Al4 C5 Hf1 Zr1 (R3m) / vdW-DF-C09 (remark: doubtful: it includes the strain energy of another functional's geometry) / ΔH_f: -0.45 eV/atom
ordered Ta0.5Nb0.5P (Cm), biaxially strained by +0.8% in the (010) plane / PET-OMat-S (machine-learned potential) / cell volume per atom: 16.2 Å³ per atom
Hg1 S1 Se1 Zn1 (R3m), -1% strain applied along the [0001] axis / CHGNet 0.3.0 (machine-learned potential) / cell volume per atom: 25.3 Å³ per atom
Se2 Sn3 Te1 (I4/mmm) / DFT-PBE / computed band gap E_g: 0.00 eV
As4 Si3 (I-43d) / AM05 / cell volume per atom: 20.6 Å³ per atom
Hf3ZrCP3 (Amm2) / PET-OMAD-S (machine-learned potential) / cell volume per atom: 16.2 Å³ per atom
wurtzite indium(III) antimonide, biaxially strained by -1% in the (0001) plane / DFT (r2SCAN) / a: 4.578 Å / unit cell dimension c: 7.645 Å / crystal density: 5.662 g/cc / mean distance to the closest neighbouring atom: 2.819 Å / shortest Sb nearest-neighbour distance: 2.819 Å / longest Sb bond length in the first coordination shell: 2.841 Å; vs experiment: InSb (P63mc): a = 4.571, c = 7.522 Å (nanostructure, X-ray diffraction); unstrained InSb (F-43m): density = 5.775 g/cm³ (298 K)
2H-copper gallium oxide / DFT-PBE / lowest zone-center optical phonon frequency (negative if imaginary): 47.89 1/cm
S1 Se2 Te1 Zn4 (Fmm2) / PET-OMat-S (machine-learned potential) / energy relative to the I-4 ordering: -6.016 meV per atom
RbKCoO2 (P212121) / PBE+U / a: 5.740 Å / b: 6.983 Å / unit cell dimension c: 10.27 Å
In4PAs3 (R3m), -2.4% uniaxial strain along [11-20] / DFT (r2SCAN) / strain energy: 4.294 meV per atom / uniaxial stress (tension positive): -2.067 GPa
Cl2 I2 Ta1 (Immm), applied [010]–[100] shear of +4.5% / PBE0@PBE / computed lowest direct bandgap: 2.635 eV
InAlO3 (Cc) / r2SCAN+rVV10 / computed band gap E_g: 2.66 eV
ordered Cd0.5Zn0.5P2 (F222) / DFT-PBE (remark: without LO-TO splitting) / highest phonon wavenumber at q = 0 (without LO–TO splitting): 441 1/cm
HfVNb2N4 (P2/m) / DFT (LDA) / electronic DOS in a window of about ±0.2 eV centered on the Fermi energy: 0.540 states/eV per atom
SiGe (Amm2), +2.4% biaxial strain in the (100) plane / DFT-PBE / computed band gap E_g: 0.00 eV; vs experiment: Si0.5Ge0.5 (alloy, amorphous): optical gap = 1.45 eV (film, hydrogenated a-Si,Ge:H, about 50 at.% Ge, glow discharge, Tauc plot)
Ge1 S1 Se1, nanosheet, using the SnSSe cell parameters / optB88-vdW (remark: doubtful) / electron affinity χ: 6.18 eV
O5 Sn1 W1 (Cc), -3% uniaxial deformation along [010], cell otherwise fixed / PET-OMat-S (machine-learned potential) / strain energy: 4.809 meV per atom / uniaxial stress (tension positive): -4.387 GPa
Sr2RhO4 (I4/mmm) / DFT-PBE / cell volume per atom: 14.1 Å³ per atom
N2 O1 Si1 Ti1 (Cc), biaxially strained by -1.2% in the (001) plane / DFT-PBEsol (remark: without LO-TO splitting) / highest phonon wavenumber at q = 0 (without LO–TO splitting): 962 1/cm
Al2 As3 Ga2 Sb1 (Fmm2), at 1 GPa / HSE06@PBE / computed band gap E_g: 1.30 eV
Bi2 Ge1 Te4, nanosheet, in-plane ε_xx = ε_yy = +1.5% / PET-MAD-S 1.6 (machine-learned potential) / strain energy: 2.638 meV per atom / mean in-plane 2D stress (positive = tensile): 1.200 N/m
Bi1 O3 Ru1 (R3c), under biaxial strain of +2% in the (11-20) plane, other dimensions fixed / DFT-PBEsol / electronic DOS in a window of about ±0.2 eV centered on the Fermi energy: 0.688 states/eV per atom / strain energy: 9.957 meV per atom / average in-plane normal stress (+ tensile, − compressive): 6.620 GPa
NiAs-type MoN (P63/mmc) / optB88-vdW / electronic DOS in a window of about ±0.2 eV centered on the Fermi energy: 0.489 states/eV per atom / mean Fermi speed: 6.681 10⁵ m/s
Cd3 Ge1 S1 Se2 Te1, nanosheet / PBE+rVV10L / electronic DOS in a window of about ±0.2 eV centered on the Fermi energy: 0.197 states/eV per atom
In3 O6 Sc1 (R3), using the In3AlO6 cell parameters / RPBE (remark: doubtful) / directional harmonic mean hole mass ⟨1/m_h*⟩⁻¹: 1.964 m_0
Au1 Ce1 Sn1 (P63mc), +1% strain applied along the [0001] axis / RPBE / total magnetic moment per atom: 0.33 Bohr magnetons per atom
La3 Lu1 O6 (Cm) / WC / computed lowest direct bandgap: 3.839 eV
ordered Al0.5In0.5N (R-3m), +0.75% strain applied along the [0001] axis / GW (G₀W₀@PBEsol) / computed band gap E_g: 3.11 eV; vs experiment: Al0.5In0.5N (alloy, wurtzite, P63mc): optical gap = 2.56 eV (film, sputtered on sapphire, degenerate n-type 10^20-10^21 cm-3, Burstein-Moss shifted)
PbBiFeTiO6 (Imm2), +3% biaxial strain in the (001) plane, other dimensions held / DFT (r2SCAN) / total magnetic moment per atom: 0.50 Bohr magnetons per atom
Cd1 Ga1 In1 O4 (R3m) / DFT-PBEsol / computed lowest direct bandgap: 0.646 eV
Al1 N2 W1 (P3m1) / PET-MAD-S 1.6 (machine-learned potential) / ΔH_f: -0.58 eV/atom